Calculated properties

* orthorhombic WRu (Cmmm): DFT (LDA) density of states within about 0.2 eV of the Fermi level 0.486 states/eV per atom, mean Fermi velocity 4.821 10⁵ m/s
* tetragonal TaW<sub>5</sub>Nb<sub>2</sub> (I4/mmm): DFT (LDA) density of states within about 0.2 eV of the Fermi level 0.430 states/eV per atom
* tetragonal Mo<sub>2</sub>CuAl (P4/mmm): DFT-r2SCAN density of states within about 0.2 eV of the Fermi level 0.452 states/eV per atom, mean Fermi velocity 5.944 10⁵ m/s, Drude plasma energy (mean over directions) 6.125 eV, Drude plasma energy (in the basal plane) 6.698 eV, Drude plasma energy (along c) 4.777 eV, resistivity times mean free path, ρλ (mean over directions) 9.482 10⁻¹⁶ Ω m²
* hexagonal Nb<sub>4</sub>GaSiN<sub>2</sub> (P-6m2): DFT-r2SCAN density of states within about 0.2 eV of the Fermi level 0.415 states/eV per atom
* orthorhombic MgPt<sub>2</sub>Ni (Cmmm), +4.5% shear, axes [010] and [100]: DFT-HSE06 density of states within about 0.2 eV of the Fermi level 0.252 states/eV per atom, spin polarisation near the Fermi level -24.02 %, largest spin moment on one atom 1.476 μB
* hexagonal TiVGe (P-62m): WC density of states within about 0.2 eV of the Fermi level 0.963 states/eV per atom, spin polarisation near the Fermi level 45.92 %, largest spin moment on one atom 0.866 μB
* trigonal SrLaAg<sub>2</sub>Sb<sub>2</sub> (P-3m1): DFT-HSE06 density of states within about 0.2 eV of the Fermi level 0.317 states/eV per atom
* PtCo2Pd (P4mm), on the lattice of FeCo2Pd: DFT-PBEsol density of states within about 0.2 eV of the Fermi level 0.958 states/eV per atom, mean Fermi velocity 3.810 10⁵ m/s, spin polarisation near the Fermi level -40.14 %, largest spin moment on one atom 1.791 μB
* tetragonal Co<sub>2</sub>HfSi<sub>2</sub> (I4/mmm): HISS density of states within about 0.2 eV of the Fermi level 0.258 states/eV per atom
* tetragonal CaAu<sub>2</sub>Si<sub>2</sub> (I4/mmm): DFT-PBEsol density of states within about 0.2 eV of the Fermi level 0.276 states/eV per atom, Drude plasma energy (mean over directions) 5.607 eV, Drude plasma energy (in the basal plane) 5.357 eV, Drude plasma energy (along c) 6.076 eV, resistivity times mean free path, ρλ (mean over directions) 14.59 10⁻¹⁶ Ω m², resistivity times mean free path, ρλ (in the basal plane) 15.86 10⁻¹⁶ Ω m²
* orthorhombic CuSi (Immm), at 2.5 gigapascals: r2SCAN+rVV10 density of states within about 0.2 eV of the Fermi level 0.238 states/eV per atom, mean Fermi velocity 8.560 10⁵ m/s
* tetragonal SrMg<sub>2</sub>PtZn (I4mm): vdW-DF3-opt2 density of states within about 0.2 eV of the Fermi level 0.486 states/eV per atom
* δ-AuSn (P6<sub>3</sub>/mmc), under biaxial strain of +2.4% in the (0001) plane: WC density of states within about 0.2 eV of the Fermi level 0.341 states/eV per atom, mean Fermi velocity 11.22 10⁵ m/s, mean in-plane stress, positive in tension 3.389 GPa
* L12 MnNi<sub>3</sub>, [110] axis strained uniaxially by -2%: HSE12s density of states within about 0.2 eV of the Fermi level 0.271 states/eV per atom, spin polarisation near the Fermi level -6.70 %, largest spin moment on one atom 4.340 μB; vs observed: unstrained MnNi3 (Pm-3m): ordered moment 3.5 μB (for Mn, roughly)
* Ge2SSeTe2 (P3m1): vdW-DF-cx density of states within about 0.2 eV of the Fermi level 0.815 states/eV per atom
* hexagonal ScNb<sub>3</sub>Zr<sub>2</sub> (P-62m): DFT-r2SCAN density of states within about 0.2 eV of the Fermi level 1.164 states/eV per atom, Drude plasma energy (mean over directions) 3.735 eV, Drude plasma energy (in the basal plane) 3.672 eV, Drude plasma energy (along c) 3.858 eV, resistivity times mean free path, ρλ (mean over directions) 11.19 10⁻¹⁶ Ω m², resistivity times mean free path, ρλ (in the basal plane) 11.73 10⁻¹⁶ Ω m²